Computed values

1. chalcopyrite-type CuPN$_2$, ε = +2.25% along [110], all other strain components zero: HSE06 calculated band gap 3.3 eV
2. wurtzite BeO [P6$_3$mc], +1% [11$\bar{2}$0] uniaxial strain: Tersoff (force field) volume 7 Å³/atom; vs observed: unstrained BeO (P63mc): volume 6.90 Å³/atom (diffraction)
3. MgSc3Ru2 [P4/mmm]: PBEsol phonon-limited resistivity at 300 K 12 μΩ cm
4. SnGa$_2$MgO$_6$ [P$\bar{3}$m1]: r²SCAN+D3(BJ) lowest optical phonon at the zone centre (negative if imaginary) 54.83 cm⁻¹, mean lattice thermal conductivity at 300 K 22.88 W/(m K), lattice thermal conductivity across the c axis at 300 K 32.58 W/(m K), mean lattice thermal conductivity at 300 K with a single isotope of each element 23.75 W/(m K)
5. Rh$_3$Ca$_2$As [R$\bar{3}$m], biaxially strained by +0.5% in the (0001) plane: r²SCAN volume 18 Å³/atom
6. Ga$_2$MgSe$_2$Te$_2$ [C2], biaxially strained by -1% in the (100) plane: BEEF-vdW volume 30 Å³/atom
7. AuAg$_2$ [I4/mmm]: r²SCAN density 13.18 g/cm³, mean distance to the nearest neighbour 2.899 Å, lattice constant a 2.900 Å, lattice constant c 12.37 Å, mean distance from the Ag site to its 12 nearest neighbours 2.904 Å
8. ZrLiKF$_6$ [P312]: r²SCAN+D3(BJ)-ATM calculated smallest direct gap 7.878 eV
9. KCsGeCl$_6$ [F$\bar{4}$3m]: r²SCAN mean electron mass 0.59 m_e
10. Al2SSe2 [Cc], -1% biaxial strain in the (010) plane: TASK calculated smallest direct gap 4.526 eV
11. Na2TlCl3 [Immm]: MACE-MPA-0 (machine-learned potential) (remark: without LO-TO splitting) top optical phonon 161 cm-1
12. AlInMgO$_4$ [R3m], ε = +3% along [0001], all other strain components zero: HSE06 calculated band gap 4.1 eV
13. Zn$_2$BN$_2$Cl [C2/c]: PBEsol0 elastic Debye temperature 406.1 K
14. InPtV$_6$ [Pm$\bar{3}$]: LDA calculated band gap 0.0 eV
15. RhYS [F$\bar{4}$3m]: SCAN+rVV10 volume 19 Å³/atom
16. SnCuHf [F$\bar{4}$3m]: HSE06 calculated band gap 0.0 eV